Simulation summary

At the DFT-HSE06 level, VB (space group Pnma) (on the lattice of MnB) shows an average DOS within approximately ±0.2 eV of the Fermi level of 0.199 states/eV per atom. According to r²SCAN+rVV10+SOC, SrBaGe<sub>4</sub>As<sub>4</sub> (space group P2/m) has an atomic volume of 24.5 Å3/atom. At the DFT-r2SCAN level, La<sub>2</sub>Lu<sub>2</sub>PSbBi<sub>2</sub> (space group P2/m) shows a Lu–neighbour distance averaged over the 6 closest atoms of 3.133 Å. At the DFT-HSE06 level, CdPbSrO<sub>2</sub>Br<sub>2</sub> (space group Cm) shows a ρ of 6.045 g/cm^3, a ⟨d<sub>NN</sub>⟩ of 2.431 Å, a cell parameter a of 12.36 Å, a length of lattice vector b of 3.988 Å, a c lattice constant of 7.858 Å and an interaxial angle β in the conventional cell of 121.8 degrees. At the r²SCAN+SOC level, the tantalum vanadium nitride Ta<sub>5</sub>VN<sub>6</sub> (space group P-6) shows a calculated electronic band gap of 0.00 eV. According to SCAN, intermetallic Sr<sub>2</sub>CuGa<sub>3</sub> (space group Pmm2) (remark: doubtful: it includes the strain energy of another functional's geometry) has a formation energy per atom of -0.45 eV/atom. In experiments on Lu2Si2O7 (C2/m), the optical gap is 7.15 eV (10 K, exciton peak in synchrotron VUV luminescence excitation). At the r²SCAN+rVV10 level, lutetium pyrosilicate (space group Fd-3m) shows a calculated electronic band gap of 5.68 eV. According to DFT-HSE06, the strontium aluminum telluride SrAl<sub>2</sub>Te<sub>4</sub> (space group I422) has a calculated electronic band gap of 2.21 eV. In experiments on unstrained KAlSiO4 (P63), the volume is 14.32 Å³/atom (diffraction). At the r²SCAN+D4 level, KAlSiO4 (space group I-4) (+3.6% biaxial strain in the (110) plane) shows an atomic volume of 15.9 Å3/atom. At the DFT-PBEsol level, the copper aluminum tin sulfide CuAlSnS<sub>4</sub> (space group I-4) (remark: without LO-TO splitting) shows a highest phonon wavenumber at q = 0 (without LO–TO splitting) of 437 1/cm. According to DFT-HSE06, AgAuIn2Se4 (space group I-4) has an electron effective mass m* of 0.05 mₑ. At the DD-r²SCANH level, the scandium gallium nitride ScGaN<sub>2</sub> (space group C2/m) (same cell size and shape as ScInN<sub>2</sub>) shows a calculated minimum direct band gap of 1.811 eV. According to DFT-PBEsol, intermetallic ZrAgGa<sub>2</sub> (space group P4/mmm) (under 4.5 GPa) has a lowest zone-centre optic mode frequency (negative when imaginary) of 102.8 1/cm. According to DFT-r2SCAN, the rubidium calcium chloride RbCa<sub>2</sub>Cl<sub>5</sub> (space group Immm) (under 6 GPa) (remark: without LO-TO splitting) has a highest phonon wavenumber at q = 0 (without LO–TO splitting) of 321 1/cm. According to DFT (LDA), CoCrF6 (space group R-3) (on the lattice of CoWF6) (remark: doubtful: it relaxed to a cell whose proportions differ from the given one's by over 8%) has an average DOS within approximately ±0.2 eV of the Fermi level of 1.702 states/eV per atom, a spin polarization P close to the Fermi level of -11.42 % and a maximum site-projected spin moment of 2.711 μ_B. In the lab, RhAl (Pm-3m) shows a formation enthalpy of -212.7 kJ/mol (powder, direct synthesis calorimetry). According to MS0, rhodium aluminide (space group P4/mmm) has a formation energy per atom of -1.24 eV/atom. In experiments on TiRh (P4/mmm), the volume is 14.95 Å³/atom (diffraction). At the optB88-vdW level, intermetallic TiRh (space group Cmmm) shows an atomic volume of 14.9 Å3/atom. According to DFT-PBEsol, intermetallic CuAu<sub>2</sub>NiIn (space group P3m1) (remark: without LO-TO splitting) has a highest phonon wavenumber at q = 0 (without LO–TO splitting) of 213 1/cm. At the DFT-r2SCAN level, the scandium gallium carbide Sc<sub>6</sub>Ga<sub>2</sub>C (space group Fm-3m) shows an incompressibility of 80 GPa. According to DFT-r2SCAN, MoSi2-type Au<sub>2</sub>Al (space group I4/mmm) (remark: without LO-TO splitting) has a highest phonon wavenumber at q = 0 (without LO–TO splitting) of 191 1/cm. In the lab, unstrained ZnO (P63mc) shows a band gap of 3.2 eV (300 K). At the DD-PBE0 level, wurtzite ZnO (space group P63mc) (+3% shear strain between [0001] and [11-20]) shows a calculated minimum direct band gap of 2.398 eV. At the MACE-MPA-0 (machine-learned potential) level, Ag2CdGeTeSe3 (space group Cm) shows an atomic volume of 28.9 Å3/atom. At the DFT-PBEsol level, intermetallic RhCu<sub>2</sub>Al<sub>2</sub> (space group Cm) shows an incompressibility of 161 GPa. At the DFT-r2SCAN level, Ba2CuSi (space group R3m) shows an atomic volume of 37.3 Å3/atom. At the DFT-PBEsol level, RbKSeS (space group P3m1) shows a lowest zone-centre optic mode frequency (negative when imaginary) of 79.35 1/cm, a mean high-frequency relative permittivity of 3.531 and a static refractive index n(0) averaged over directions of 1.879. At the DFT-HSE06 level, intermetallic Sr<sub>2</sub>Ag<sub>6</sub>AlGa<sub>3</sub> (space group P-6m2) shows a calculated electronic band gap of 0.00 eV. According to DFT-HSE06, the lithium thorium tin selenide Li<sub>2</sub>ThSnSe<sub>4</sub> (space group P2/m) (biaxially strained by -2% in the (001) plane) has a calculated electronic band gap of 1.14 eV. At the DFT-HSE06 level, intermetallic YCoAl<sub>5</sub> (space group P4/mmm) shows an incompressibility of 100 GPa. According to DFT-r2SCAN, Ga<sub>6</sub>P<sub>2</sub>AsSb<sub>3</sub> (space group P3m1) has a calculated electronic band gap of 0.00 eV. At the DFT-HSE06 level, the francium indium telluride FrInTe<sub>2</sub> (space group P6<sub>3</sub>/mmc) shows a calculated minimum direct band gap of 1.234 eV. At the DFT-PBEsol level, the copper germanide Cu<sub>2</sub>Ge (space group Fm-3m) shows an average DOS within approximately ±0.2 eV of the Fermi level of 0.376 states/eV per atom and a mean carrier speed at the Fermi energy of 10.50 10⁵ m/s. According to PET-OMAD-S (machine-learned potential), GaAl3AsSb3 (space group P3m1) has an incompressibility of 53 GPa.